First-principles data

| crystal | symmetry | case | theory | remark | result | measured |
|---|---|---|---|---|---|---|
| Yb3SnO | Pm-3m | - | SevenNet-l3i5 (machine-learned potential) | - | bulk modulus 67 GPa | - |
| Ta2WGe6 | C222 | -4.5% uniaxial strain along [100] | PBE | - | lattice constant a 4.735 Å; lattice constant b 8.768 Å; lattice constant c 6.805 Å; density 11.54 g/cm³; mean distance to the nearest neighbour 2.653 Å; shortest distance from W to its first shell of neighbours 2.650 Å | - |
| wurtzite cadmium telluride | - | - | r2SCAN | without LO-TO splitting | highest zone-center phonon frequency 143 cm⁻¹ | CdTe (F-43m): highest zone-centre phonon = 141 cm⁻¹ (Raman scattering) |
| Si<sub>4</sub>C<sub>3</sub>Ge | Pm, No. 6 | under biaxial strain of +2% in the (001) plane, other dimensions fixed | LDA | - | calculated band gap 0.00 eV | - |
| HfSnSe4 | P2/m | - | LDA | - | density of states at the Fermi level 0.258 states/eV per atom | - |
| Ge<sub>4</sub>SnSiN<sub>8</sub> | R3m, No. 160 | (0001)-plane biaxial strain: -0.5% | r2SCAN | - | volume 10.1 Å³ per atom | - |
| In<sub>4</sub>Sb<sub>3</sub>P | P-43m, No. 215 | uniaxially strained by +1.5% along [110] | B3LYP+D3(BJ)-ATM | - | calculated smallest direct gap 0.645 eV | - |
| InGaBi<sub>2</sub> | P-4m2, No. 115 | - | r2SCAN | doubtful | density of states within about 0.2 eV of the Fermi level 0.063 states/eV per atom | - |
| GeBi<sub>2</sub>Te<sub>4</sub> | - | atomically thin sheet, +1% in-plane uniaxial strain perpendicular to the shortest lattice vector | HSE06@PBE | doubtful | ionization potential 4.87 eV | - |
| Ga<sub>5</sub>P<sub>3</sub>As<sub>2</sub> | R3m, No. 160 | - | PBEsol | - | formation energy -0.36 eV per atom | - |
| Te<sub>2</sub>V<sub>2</sub>O<sub>9</sub> | Fdd2, No. 43 | (001)-plane biaxial strain: -1% | PET-MAD-S 1.6 (machine-learned potential) | - | energy relative to the unstrained cell 0.652 meV/atom; mean in-plane stress, positive in tension -0.837 GPa | - |
| indium monotelluride (InTe) | P6<sub>3</sub>/mmc, No. 194 | - | PBEsol | - | formation energy -0.17 eV per atom | InTe (I4/mcm): formation enthalpy = -17.2 kcal/mol (298 K) |
| InScN<sub>2</sub> | P3m1, No. 156 | - | SevenNet-0 (machine-learned potential) | - | lowest optical phonon at the zone centre (negative if imaginary) 113.1 cm⁻¹ | - |
| NaSb | P21/c | -3% uniaxial strain along [100] | PET-OMat-S (machine-learned potential) | - | energy relative to the unstrained cell 0.387 meV/atom; uniaxial stress, positive in tension -0.323 GPa | - |
| Bi<sub>3</sub>ZnN | Pm-3m, No. 221 | - | r2SCAN | - | density of states within about 0.2 eV of the Fermi level 0.530 states/eV per atom | - |
| GaBN<sub>2</sub> | P-62m, No. 189 | at p = 2 GPa | LDA | - | calculated band gap 1.83 eV | - |